Computed values

Na4AgCl5 (Immm), -1.5% uniaxial strain along [010], other dimensions held
functional: PBE
remark: doubtful
directionally averaged hole effective mass (harmonic mean): 1.562 m₀

sinoite (Si2N2O), 15 GPa
functional: HSE06@PBE
theoretical bandgap energy: 7.13 eV

InCu2ScO4 (C2/m, monoclinic), +1.5% uniaxial strain parallel to [001]
functional: GLLB-SC
electron effective mass: 0.52 m₀

PdRb2Cl4 (P4/mmm, tetragonal), (001) in-plane biaxial strain of +0.8%
functional: PBE
unit cell dimension a: 7.395 Å
cell parameter along the c axis: 4.415 Å
density: 2.883 g/cm³
average nearest-neighbour interatomic distance: 2.650 Å
shortest center-to-vertex distance in the Pd coordination polyhedron: 2.336 Å
maximum distance from Pd to its first-shell neighbors: 2.336 Å
experiment: unstrained PdRb2Cl4 (tetragonal, P4/mmm): a = 7.27 Å (X-ray diffraction)

α-VNaO3, biaxially strained by +1% in the (100) plane, cell otherwise fixed
functional: SevenNet-0 (machine-learned potential)
total energy per atom referenced to zero strain: 0.729 meV per atom
⟨σ_∥⟩ (tension positive): 0.749 GPa

CrOCl, nanosheet
functional: WC
maximum spin magnetic moment on a single atom: 2.859 μB

Ge2Si5 (Cm, monoclinic), 2 GPa
functional: PBEsol
unit cell dimension a: 16.83 Å
lattice parameter b: 3.872 Å
cell parameter along the c axis: 9.457 Å
density: 3.320 g/cm³
average nearest-neighbour interatomic distance: 2.349 Å
shortest center-to-vertex distance in the Si coordination polyhedron: 2.331 Å

double perovskite NbYBa2O6, biaxially strained by +1% in the (111) plane, cell otherwise fixed
functional: r2SCAN
theoretical bandgap energy: 3.45 eV
experiment: unstrained NbYBa2O6 (Fm-3m): band gap = 3.8 eV (powder, diffuse reflectance)

NbNa3O8 (I-42m, tetragonal)
functional: r2SCAN
E_form: -1.46 eV atom⁻¹

Cd2RbCsF6 (Fm-3m, cubic), -2% uniaxial strain parallel to [111]
functional: mBJ
remark: doubtful
directionally averaged hole effective mass (harmonic mean): 1.237 m₀

BiSbS3, sheet, -1.5% uniaxial strain in its plane, at right angles to a shortest lattice vector
functional: HSE06@PBE
remark: doubtful
IP: 6.29 eV

Al2O3 (Pna21)
functional: PBE
remark: doubtful
directionally averaged hole effective mass (harmonic mean): 5.545 m₀

Mg2FeH6 (Fm-3m)
functional: r2SCAN
remark: without LO-TO splitting
top zone-centre optical mode: 1993 cm^-1
experiment: highest zone-centre phonon = 1873 cm⁻¹ (Raman and inelastic neutron scattering)

In2NAs (R3m), -3% biaxial strain in the (0001) plane
functional: LDA
remark: doubtful
mean carrier speed at the Fermi energy: 3.888 10⁵ m/s

ordered Hg0.5Zn0.5Te (P3m1, trigonal), at the lattice parameters of CdZnTe2
functional: PET-OMAD-S (machine-learned potential)
lowest ω_opt(Γ) (< 0 if imaginary): 24.01 cm^-1

LaMg7 (P4/mmm, tetragonal), (001) in-plane biaxial strain of +1%
functional: PBEsol
theoretical bandgap energy: 0.00 eV